β-CdTeO3 (Pnma): calculated and measured properties

### Volume
| source | value | notes |
|---|---|---|
| DFT (LDA) | 14.03 Å³/atom | calculated |
| BLYP | 16.93 Å³/atom | calculated |
| optB88-vdW | 15.2 Å³/atom | calculated |
| optB86b-vdW | 14.94 Å³/atom | calculated |
| DFT-PBEsol | 14.68 Å³/atom | calculated |
| revTPSS | 14.91 Å³/atom | calculated |
| DFT-r2SCAN | 15.12 Å³/atom | calculated |
| HSE06+D3 | 14.5 Å³/atom | calculated |
| vdW-DF2 | 16.66 Å³/atom | calculated |
| DFT-HSE06 | 15.35 Å³/atom | calculated |
| LAK | 15.82 Å³/atom | calculated |
| PBE0 | 15.27 Å³/atom | calculated |
| rVV10 | 15.51 Å³/atom | calculated |
| DFT-PBE | 15.79 Å³/atom | calculated |
| lab | 14.95 Å³/atom | 293 K, diffraction |